Within an estimate of Ce³⁺'s light (PBEsol ΔSCF and a learned potential's force constants, scaled to measurement), Ca2P2Se6 [P21/c] is found to have a predicted energy of the 5d–4f luminescence of Ce³⁺ of 2.42 eV.
rhombohedral CaPb(BO3)2 [R-3, #148] was studied in DD-RSH-CAM with spin-orbit coupling, where its calculated electronic band gap equals 5.66 eV.
Within r2SCAN, hexagonal Ni2SbTe [P-6m2, #187] is found to have a total magnetic moment per atom of 0.00 μ_B/atom.
The (0001) facet of trigonal MgI2 (magnesium iodide) [P-3m1, #164] was studied in r²SCAN+rVV10, where its E_vac − E_VBM equals 6.45 eV.
The (001) facet of tetragonal RbRhPtPb2 [I-4m2, #119] (another cut) was studied in PBE, where its surface energy σ equals 0.34 J m-2.
Within r2SCAN, rhombohedral NaNbF6 (sodium hexafluoroniobate) [R-3, #148] is found to have an enthalpy of formation of -3.36 eV atom⁻¹.
monoclinic Na3Al2(PO4)3 [C2/c, #15] (gap: G0W0, wavelength: 193, thickness: 500) was studied in r2SCAN, where its calculated Kane energy E_P of the lowest direct interband transition equals 0.00 eV.
Within r²SCAN+rVV10, tetragonal lanthanum oxyfluoride [P4/nmm, #129] is found to have a ρ of 6.03 g/cm^3, a formation energy with respect to competing phases of -52 meV/atom and an atomisation energy per atom of 6.85 eV atom⁻¹. Measurements on LaOF (CaF2 type, Fm-3m) find a density of 6 g/cm³ (X-ray density from lattice constants, X-ray diffraction).
orthorhombic SmIrSb [Pnma, #62] was studied in r2SCAN, where its enthalpy of formation equals -1.01 eV atom⁻¹.
monoclinic U2Mo3Ge4 [P21/c, #14] was studied in r2SCAN, where its average volume per atom equals 18.0 A^3/atom.
ilmenite NaBiO3 [R-3] was studied in HSE06, where its calculated electronic band gap equals 2.69 eV. Experimentally, it has a band gap of 2.53 eV.
monoclinic Cs2Ag3TeBr3 [P21, #4] was studied in r2SCAN, where its ρ equals 5.33 g/cm^3, its formation energy with respect to competing phases equals 26 meV/atom and its atomisation energy per atom equals 2.83 eV atom⁻¹.
Within r2SCAN, orthorhombic Tm(SeO3)Cl [Pnma, #62] is found to have an enthalpy of formation of -2.26 eV atom⁻¹.
Li3Sr3Zn2P2 [R3m] was studied in r2SCAN, where its ρ equals 3.42 g/cm^3 and its atomisation energy per atom equals 2.71 eV atom⁻¹.
Within VASP (rev-vdW-DF2), SiO2 with the ATS framework at 300 K and 8 bar (10% CF4 in N2, emptied to 0.02 bar) is found to have a working capacity (WC) of 0.669 mmol/g.
Within r2SCAN, the (0001) surface of Ni4Ga5Sb [P3m1] (no spin) is found to have a surface energy σ of 0.61 J m-2.
orthorhombic Zr2GeAs3 [Pmc21, #26] was studied in r2SCAN, where its total magnetic moment per atom equals 0.00 μ_B/atom.
γ-lithium metaborate was studied in r2SCAN, where its ρ equals 2.90 g/cm^3, its formation energy with respect to competing phases equals -25 meV/atom and its atomisation energy per atom equals 5.92 eV atom⁻¹. When LiBO2 (P21/c) is measured, the density is 2.18 g/cm³.
Within r2SCAN, tetragonal ThGeO4 (thorium germanate) [I41/amd, #141] is found to have a total magnetic moment per atom of 0.00 μ_B/atom.
Within RPBE, the (102) facet of tetragonal LaMgSnSb [P4/nmm, #129] is found to have a DFT-RPBE adsorption energy E_ads of N of -0.41 eV.
Within r2SCAN, tetragonal BaNd2CuO5 [P4/mbm, #127] is found to have a rigidity modulus of 66 GPa and an E-modulus of 170 GPa.
Within r²SCAN+rVV10, LiPbI3 [P3m1] is found to have an enthalpy of formation of -0.95 eV atom⁻¹.
Within G0W0@r²SCAN, tetragonal CdBeSiSe4 [I-4, #82] is found to have a minimum direct band gap E_g (G0W0 on r2SCAN) of 3.15 eV and a smallest vertical gap minus band gap by single-shot GW on r2SCAN orbitals of 0.09 eV.
Within PBEsol Born-Oppenheimer dynamics with relativistic knock-on kinematics, the Tl recoil in GaAs under −0.95% strain is found to have an electron threshold energy for knock-on displacement of 527 keV.
Within PBE, hexagonal K2Ta3Se6 [P-62m, #189] is found to have a ρ of 6.70 g/cm^3, a formation energy with respect to competing phases of -66 meV/atom, an atomisation energy per atom of 4.78 eV atom⁻¹ and a D(E_F) of 0.39 per eV per atom.
Si: silicon with 1 B, 1 P and 1 H added, and 1 Si removed, in charge state +1, structure 16a048 was studied in our DFT code (PBEsol), where its ΔE vs. initial structure equals -0.69 eV.
Within r²SCAN+rVV10, Ga2ZrTiSe2 [P4mm] is found to have an average volume per atom of 18.1 A^3/atom.
cubic ordered BeTe0.25Se0.75 [P-43m, #215] was studied in HSE06, where its calculated minimum direct band gap equals 2.81 eV.
Within r2SCAN, the (010) facet of orthorhombic Ta2B (ditantalum boride) [Cmcm, #63] is found to have a surface energy σ of 3.58 J m-2.
Within PBEsol, a 4H-BP drift region 20 µm thick with a doping level of 3 × 10¹⁵ cm⁻³ is found to have a mixing energy relative to the binary end members of 2.0 meV/atom.
MoSi2-type FeAl2 [I4/mmm] was studied in r2SCAN, where its maximum local magnetic moment equals 0.91 Bohr magnetons, its spontaneous magnetization equals 0.00 T, its absolute DOS spin polarization at E_F equals 0.0 % and its min(E_non-FM) − E_FM equals -17 meV per magnetic atom.
Within HSE06 multiphonon capture (equal parabolas, linear coupling) plus radiative capture, the mercury–sulfur complex in GaN is found to have a log10(c_p) of -7.96 cm³/s.